First-principles data

PbFCl-type BaHCl by HSE06 => calculated band-gap energy 4.53 eV
NiKCsAs2 (Cmcm) by r²SCAN => average volume per atom 28.7 Å3/atom
alpha-PbSnF4 (P4/nmm) by r2SCAN+rVV10 => shear elastic modulus 13 GPa, modulus of elasticity 36 GPa
BeSiP2 (I-42d) by r2SCANh => heat of formation -0.47 eV atom⁻¹
Hf3Sc4O12 (P-1) by r²SCAN => ρ 6.83 g/cm³, energy relative to the most stable decomposition products 16 meV per atom, atomization energy per atom 7.46 eV atom⁻¹
FeCrHf2Ge2 (P21/m) by r²SCAN => calculated band-gap energy 0.00 eV
ZnAu2La2Ge (Pmmn), no spin by r²SCAN => heat of formation -0.85 eV atom⁻¹
Ti2BiKO6 (I4mm) by HSE06 with spin-orbit coupling => HSE06 direct–fundamental gap difference including SOC 0.08 eV, SOC-induced band gap narrowing (HSE06) 0.37 eV
UEu2P3 (Immm) by r²SCAN => heat of formation -1.42 eV atom⁻¹
Cu2Li2TeO6 (C2/m) by r²SCAN => maximum on-site magnetic moment 0.65 μ_B, saturation magnetisation μ_0M_s 0.00 T, energy by which FM order is favored over the best competing order -14 meV per magnetic atom
Li3BS3 (R3c) by r²SCAN => average volume per atom 17.3 Å3/atom; vs measured: Li3BS3 (Pnma): volume 18.05 Å³/atom (293 K, diffraction)
Hg4AsSeBr (R3m) by HSE06 => calculated minimum direct band gap 1.94 eV
Na5CuO2S (P4/mmm) by r²SCAN => average volume per atom 18.4 Å3/atom; vs measured: volume 18.84 Å³/atom (diffraction)
CsGdCl4 (P-1) by r²SCAN => calculated minimum direct band gap 3.91 eV
Sc2Cu2Sr3O5S2 (I4/mmm) by r2SCAN+rVV10 => total magnetic moment per atom 0.00 μB/atom
Ca2SiSe4 (Fd-3m) by r2SCAN+rVV10 => calculated band-gap energy 0.45 eV
HgBaS2 (Pmc21) by r2SCAN+rVV10 => ρ 6.01 g/cm³, energy relative to the most stable decomposition products -24 meV per atom, atomization energy per atom 3.68 eV atom⁻¹; vs measured: density 5.92 g/cm³ (measured density)
BeLiKF4 (P63) by r²SCAN => shear elastic modulus 18.5 GPa, modulus of elasticity 48 GPa
monoclinic NaSbS2 (C2/c) by r²SCAN => ρ 3.53 g/cm³; vs measured: NaSbS2 (β, NaCl type, high-temperature modification, Fm-3m): density 3.6 g/cm³ (X-ray density)
Sn3Na2Br8 (P-4m2) by r2SCAN+rVV10 => fraction of tin s states at the valence band edge 34 %
ordered Cd0.5Zn0.5O2H2 (Pc) by r2SCAN+D4 => total magnetic moment per atom 0.00 μB/atom
LiGeSiN3 (Cc) by PBE => total magnetic moment per atom 0.00 μB/atom
ScNaAs2O7 (C2) by r²SCAN => total magnetic moment per atom 0.00 μB/atom
Rh2NpSi2 (I4/mmm) by PBE => maximum on-site magnetic moment 3.54 μ_B, saturation magnetisation μ_0M_s 0.00 T, absolute DOS spin polarization at EF 0.0 %, energy by which FM order is favored over the best competing order -20 meV per magnetic atom
Cr5CsTe6Se2 (C2/m) by PBE => total magnetic moment per atom 0.21 μB/atom
CdAgPS4 (I-4) by r²SCAN => average volume per atom 22.1 Å3/atom
ZnB2F8 (P-3) by r2SCAN+rVV10 => calculated band-gap energy 7.42 eV
CuAuO2 (C2/m) by PBE => heat of formation -0.35 eV atom⁻¹
MnS3 (R-3) by PBE => calculated band-gap energy 0.10 eV
PbNiCa (Pnma) by r²SCAN => heat of formation -0.34 eV atom⁻¹
Th3Pt3Sb4 (I-43d) by r²SCAN => ρ 11.99 g/cm³, energy relative to the most stable decomposition products -219 meV per atom, atomization energy per atom 5.78 eV atom⁻¹
TlKI2 (Cm) by HSE06 => calculated minimum direct band gap 3.44 eV